## ordered Hf0.4Zr0.2Ti0.4N [Cm, No. 8]
PET-OMat-S (machine-learned potential) results
V/N: 11.0 Å³/atom

## MnLa2Se2Te2, 2D sheet
DFT-r2SCAN results
orientationally averaged effective hole mass (harmonic average): 0.567 mₑ
largest atomic spin magnetic moment: 4.450 μ_B

## In5GaAlN7 [R3m, No. 160], -2.4% biaxial strain in the (0001) plane
GFN1-xTB (tight binding) results
V/N: 15.4 Å³/atom

## ordered MnNiSi0.5Ge0.5 [Pmc2_1, No. 26]
DFT-PBE results
a-axis lattice constant: 3.603 Å
b-axis length: 7.005 Å
c lattice constant: 5.928 Å

## ordered WSe0.5Te1.5 [P3m1, No. 156]
DFT-PBE results
remark: doubtful: it includes the strain energy of another functional's geometry
enthalpy of formation: -0.17 eV/atom

## TiWO5 [Pmn21], +0.8% biaxial strain in the (001) plane
DFT-PBE results
average electron effective mass: 0.91 mₑ

## orthorhombic silicon(IV) sulfide [Ibam, No. 72]
PBE+D3(BJ) results
orientationally averaged effective hole mass (harmonic average): 1.512 mₑ

## Mo2SeTe3 [P3m1], -0.8% uniaxial strain along [0001]
rev-vdW-DF2 results
a-axis lattice constant: 3.478 Å
c lattice constant: 13.68 Å
density: 7.574 g/cm³
mean nearest-neighbor separation: 2.671 Å
minimum distance from Se to its nearest neighbors: 2.568 Å
first-shell Se bond distance (max.): 2.568 Å

## ordered Hg0.5Cd0.5Se [P3m1, No. 156]
DFT-PBE results
frequency of the lowest Γ-point optical mode (negative values denote imaginary frequencies): 27.08 cm-1

## Cd2SeTe [P3m1], at 8 GPa
PET-OMAD-S (machine-learned potential) results
remark: without LO-TO splitting
highest optical phonon frequency at Γ: 219 cm-1

## ReSSe [R3m]
PBE+D3(BJ) results
density: 9.191 g/cm³
mean nearest-neighbor separation: 2.437 Å
a-axis lattice constant: 3.136 Å
c lattice constant: 18.92 Å
mean Re-site bond distance (CN = 6): 2.473 Å

## Co2PtPdSi2 [P-4m2], +3% uniaxial strain along [001]
DFT-r2SCAN results
electronic density of states near the Fermi level (within about 0.2 eV): 0.499 states/eV per atom

## Si3As4 [P-43m], on the lattice of Ge3As4
DFT-PBE results
c44: 35.91 GPa
VRH Poisson's ratio: 0.188
polycrystalline P-wave velocity: 4.630 km s⁻¹
polycrystalline transverse sound velocity: 2.872 km s⁻¹
Debye temperature from elastic constants: 326.4 K

## C7Si5 [C2, No. 5]
DFT-PBEsol results
remark: without LO-TO splitting
highest optical phonon frequency at Γ: 961 cm-1

## Pt3Zn3Sb2 [Pmm2, No. 25]
DFT-PBEsol results
a-axis lattice constant: 4.842 Å
b-axis length: 6.166 Å
c lattice constant: 4.539 Å
density: 12.56 g/cm³
mean nearest-neighbor separation: 2.627 Å
minimum distance from Zn to its nearest neighbors: 2.568 Å

## Cu2Sc3GaO8 [R-3m, No. 166]
DFT-HSE06 results
net magnetization: 0.14 μB per atom

## WTi3Si3Ge [Pm]
DFT-r2SCAN results
minimum distance from Si to its nearest neighbors: 2.586 Å
first-shell Si bond distance (max.): 3.018 Å

## LuTiSeO6 [P312, No. 149]
MACE-MPA-0 (machine-learned potential) results
c44: 73.50 GPa

## ordered Hf0.25Zr0.25Ti0.5O2 [C2/m, No. 12], -0.5% biaxial strain in the (100) plane
DFT-PBE results
orientationally averaged effective hole mass (harmonic average): 1.982 mₑ

## ordered Zr0.25Ti0.75O2 [C222, No. 21], +1.6% biaxial strain in the (010) plane
DFT-PBE results
remark: doubtful
orientationally averaged effective hole mass (harmonic average): 2.361 mₑ

## ScAg2 [I4/mmm, No. 139]
DFT-r2SCAN results
V/N: 18.6 Å³/atom

## HgMnSSe [Cm], +3% biaxial strain in the (001) plane
DFT-PBEsol results
first-shell Mn bond distance (max.): 2.538 Å
strain along the (001) plane normal: -2.801 %

## ZrRuN2 [P4/mmm, No. 123], on the lattice of ZrCrN2
DFT-PBEsol results
bulk modulus K: 319 GPa

## ordered Cd0.25Zn0.75S [P3m1, No. 156], +2% biaxial strain in the (0001) plane
PET-OMAD-S (machine-learned potential) results
strain-induced change in total energy: 6.528 meV atom⁻¹
avg. in-plane stress (+ = tension): 2.489 GPa

## CoFe [Pm-3m, No. 221]
rSCAN results
V/N: 11.4 Å³/atom
expt.: volume 11.66 Å³/atom (diffraction)

## ScNbInC [P6_3mc, No. 186]
DFT-PBE results
electronic density of states near the Fermi level (within about 0.2 eV): 0.348 states/eV per atom

## AlP3N4 [Pmm2, No. 25]
PBE+D3(BJ) results
enthalpy of formation: 0.19 eV/atom

## cadmium monoantimonide [Pbca, No. 61], +0.75% biaxial strain in the (001) plane
PBE+D3 results
V/N: 29.6 Å³/atom
expt.: unstrained CdSb (Pbca): volume 28.46 Å³/atom (diffraction)

## cristobalite-type boron orthophosphate
DFT-PBEsol results
low-frequency dielectric constant: 4.9

## Li4InVO6 [Cm, No. 8], +1% biaxial strain in the (001) plane, other dimensions held
LAK results
calculated lowest direct band-gap energy E_dir: 2.984 eV

## RuNi [P4/mmm, No. 123]
DFT-r2SCAN results
remark: without LO-TO splitting
highest optical phonon frequency at Γ: 238 cm-1

## Zn3SSeTe [Cm, No. 8]
revPBE+D3(BJ) results
V/N: 23.5 Å³/atom